First-principles data

TiHfPb2O6 (P4mm, #99) was studied in GGA-PBE, where its mean atomic volume equals 14 Å³ per atom.
GeSi11 (Cm) (-1.6% biaxial strain in the (001) plane) was studied in r²SCAN, where its mean atomic volume equals 20 Å³ per atom.
Within GGA-PBEsol, Sn2Ge5Si (I-42m, #121) ((001) in-plane biaxial strain of +2%) is found to have a lattice strain Δd/d0 of the (001) planes of -1.721 %.
Hf3Si3N8 (C2, #5) (at a pressure of 10 GPa) was studied in r²SCAN, where its largest N–ligand distance in the first coordination shell equals 1.832 Å and its relative volume change equals -4.781 %.
SnSiO4 (Pmn21) (+1.5% biaxial strain in the (100) plane) was studied in GGA-PBEsol, where its a equals 2.934 Å, its unit cell dimension b equals 9.241 Å, its cell length c equals 4.496 Å, its theoretical density equals 5.742 g/cm3, its mean NN distance equals 1.877 Å and its minimum first-shell coordination distance d_min of Sn equals 2.006 Å.
In the lab, unstrained AgCl (Fm-3m) shows a volume of 21.33 Å³/atom (diffraction). Within GFN1-xTB (tight binding), rock-salt AgCl (Fm-3m) (-3% biaxial strain in the (110) plane) is found to have a mean atomic volume of 21 Å³ per atom.
Within GGA-PBE, Zr2CaBaO6 (P4/mmm, #123) is found to have a theoretical density of 5.176 g/cm3, a mean NN distance of 2.262 Å, an a of 5.916 Å, a cell length c of 4.178 Å and an average Zr-site bond length (6 nearest neighbors) of 2.091 Å.
FeMoCa2Si2 (P-4m2, #115) was studied in GGA-PBEsol, where its N(E) within ~0.2 eV of EF equals 0.674 states/eV per atom, its spin polarization P close to the Fermi level equals 25.07 % and its highest spin moment of any atom equals 2.088 Bohr magnetons.
WSiC2 (P3m1, #156) was studied in GGA-PBEsol, where its mean atomic volume equals 11 Å³ per atom.
In the lab, unstrained Ga0.5In0.5Sb (alloy, F-43m) shows a band gap of 0.43 eV. CuPt-ordered GaInSb2 (R3m, #160) (+2.4% strain applied along the [0001] axis) was studied in GGA-PBE, where its calculated band gap equals 0.0 eV.
Ta2LiNaO6 (R3, #146) (+0.75% strain applied along the [0001] axis) was studied in GGA-PBE, where its mean atomic volume equals 12 Å³ per atom.
ZnBeO2 (P3m1, #156) was studied in GW (G0W0@PBE), where its calculated band gap equals 4.0 eV.
Within GGA-PBEsol, calcite-type MnCO3 is found to have a calculated band gap of 2.1 eV.
ZrHfSn2O6 (R3m, #160) was studied in SevenNet-0 (machine-learned potential), where its lowest zone-center optical phonon frequency (negative if imaginary) equals 46.40 cm^-1.
When BaH2 (distorted PbCl2 type, Pnma) is measured, the formation enthalpy is -40.9 kcal/mol. Within r²SCAN, BaH2 (Fm-3m, #225) is found to have a formation energy from the elements of -0.6 eV atom⁻¹.
BeBaS2 (P3m1, #156) was studied in GGA-PBEsol, where its calculated Eg^dir equals 2.018 eV.
wurtzite SiGe was studied in GGA-PBE, where its K0 equals 75 GPa.
Within DFT-LDA, HfPbGeSiO8 (P-1) is found to have a calculated band gap of 1.4 eV.
Ga2AlP3 (I-4m2) was studied in GW (G0W0@PBE), where its calculated band gap equals 2.3 eV.
Within MACE-MPA-0 (machine-learned potential), InSc2N3 (Immm, #71) is found to have a G_Hill of 120.4 GPa and a polycrystalline Young's modulus (Hill) of 293.1 GPa.
WMoO6 (Imma) (+0.5% biaxial strain in the (100) plane) was studied in r²SCAN, where its mean atomic volume equals 14 Å³ per atom.
Within GGA-PBEsol, hcp Re ((0001) in-plane biaxial strain of +0.75%) (remark: doubtful) is found to have a mean Fermi speed of 4.894 10⁵ m/s.
Cu2InAlO4 (P-3m1) was studied in HSE, where its calculated band gap equals 1.9 eV.
Measurements on Co (P63/mmc) find an ordered moment of 1.71 μB (powder, for Co). hcp Co (P63/mmc) was studied in GGA-PBE, where its N(E) within ~0.2 eV of EF equals 0.837 states/eV per atom, its mean Fermi speed equals 3.746 10⁵ m/s, its spin polarization P close to the Fermi level equals -61.44 % and its highest spin moment of any atom equals 1.660 Bohr magnetons.